[MS1] orthorhombic MnAl2Ge (Cmcm, orthorhombic), FM spin arrangement: total magnetic moment per atom = 0.22 μB per atom
[DFT-PBEsol] tetragonal MnPd3Ni4 (I4/mmm, tetragonal): total magnetic moment per atom = 0.85 μB per atom
[DFT (r2SCAN)] tetragonal TiNbV2Pd12 (I4/mmm, tetragonal): total magnetic moment per atom = 0.24 μB per atom
[DFT (r2SCAN)] Dy2O3 (P-3m1), on the lattice of Pm2O3: total magnetic moment per atom = 2.00 μB per atom
[DFT-PBEsol] tetragonal FeRh3Al2 (P4/mmm, tetragonal), -2.4% (001) biaxial strain, out-of-plane dimension fixed: total magnetic moment per atom = 0.66 μB per atom
[hybrid DFT (HSE06)] orthorhombic CaMn2O5 (Pmmn, orthorhombic), +3% uniaxial deformation along [001]: total magnetic moment per atom = 0.00 μB per atom
[PBEsol+U] VCdBr4 (C2/m), spins up-up-down: total magnetic moment per atom = 0.17 μB per atom
[WC] cubic ScTiMn4 (F-43m, cubic), magnetic configuration: parallel: total magnetic moment per atom = 0.26 μB per atom
[optB88-vdW] monoclinic MnTi2S4 (C2/m, monoclinic), under 2 GPa pressure: total magnetic moment per atom = 0.40 μB per atom
[EV93] orthorhombic CoPt2Cu2Al (Fmm2, orthorhombic), under 6 GPa pressure: total magnetic moment per atom = 0.23 μB per atom
[optB86b-vdW] NiCu (Pm-3m), on the lattice of IrCu: total magnetic moment per atom = 0.13 μB per atom
[rVV10] monoclinic ordered CrBr3.5Cl0.5 (Cm, monoclinic), lattice fixed to that of Mo2Br7Cl: total magnetic moment per atom = 0.41 μB per atom
[DFT (r2SCAN)] monoclinic Mn13Co2 (C2/m, monoclinic) (remark: doubtful): total magnetic moment per atom = 1.27 μB per atom
[r²SCAN+SOC] tetragonal TaCo (P4/nmm, tetragonal): total magnetic moment per atom = 0.62 μB per atom
[DFT (LDA)] trigonal V2IrNi2Si4 (P3m1, trigonal): total magnetic moment per atom = 0.12 μB per atom
[WC] Li2MnCl4 (I-42m), +1.6% biaxial strain in the (001) plane: total magnetic moment per atom = 0.71 μB per atom
[hybrid DFT (HSE06)] Cu2CrBr6 (R3): total magnetic moment per atom = 0.22 μB per atom
[hybrid DFT (HSE06)] monoclinic NbCrTi4Si2C8 (Pm, monoclinic): total magnetic moment per atom = 0.19 μB per atom
[DFT (LDA)] trigonal VSnS2Se2 (P-3m1, trigonal): total magnetic moment per atom = 0.15 μB per atom
[DFT (LDA)] orthorhombic Co3AgCu4 (Pmm2, orthorhombic), lattice fixed to that of Pt3AgCu4: total magnetic moment per atom = 0.59 μB per atom
[hybrid DFT (HSE06)] tetragonal MnNi4 (I4/m, tetragonal): total magnetic moment per atom = 1.38 μB per atom [expt.: Ni0.8Mn0.2 (alloy): saturation moment per atom = 0.43 μB (96 K, at elevated temperature, not extrapolated to 0 K, magnetization)]
[DFT-PBEsol] monoclinic Au5Ni4 (C2/m, monoclinic), FM spin arrangement (remark: doubtful): total magnetic moment per atom = 0.12 μB per atom
[SOGGA] hexagonal Y3FeMg5 (P-62m, hexagonal) (remark: not the ground state): total magnetic moment per atom = 0.33 μB per atom
[DFT-PBEsol] trigonal cesium hexafluororhenate(IV) (P-3m1, trigonal): total magnetic moment per atom = 0.33 μB per atom
[DFT (LDA)] trigonal NiAgPd2Au2 (P3m1, trigonal): total magnetic moment per atom = 0.04 μB per atom
[rVV10] CdI2-type iron(II) bromide (P-3m1, trigonal), UUD spin structure: total magnetic moment per atom = 0.43 μB per atom [expt.: FeBr2 (P-3m1): saturation moment per atom = 1.416 μB (in a saturating field, 4.2 K, magnetization above the metamagnetic transition at 3.15 T)]
[DFT-PBEsol] tetragonal Mn4Fe2GeSi (P-4m2, tetragonal), biaxial ε_∥ = -2.4%, (001) plane (remark: doubtful): total magnetic moment per atom = 0.51 μB per atom
[DFT (r2SCAN)] orthorhombic Cs2Li2RhO4 (Immm, orthorhombic): total magnetic moment per atom = 0.11 μB per atom
[DFT (LDA)] orthorhombic Ag2Co5Cu (Cmmm, orthorhombic): total magnetic moment per atom = 1.01 μB per atom
[DFT-PBEsol] Fe10AlGa5 (Immm): total magnetic moment per atom = 1.23 μB per atom
[DFT-PBEsol] orthorhombic LaMn2SiN (Cmcm, orthorhombic), +0.75% uniaxial deformation along [100]: total magnetic moment per atom = 0.00 μB per atom
[hybrid DFT (HSE06)] cubic CrAl (Fd-3m, cubic), biaxial ε_∥ = +1.5%, (110) plane: total magnetic moment per atom = 0.00 μB per atom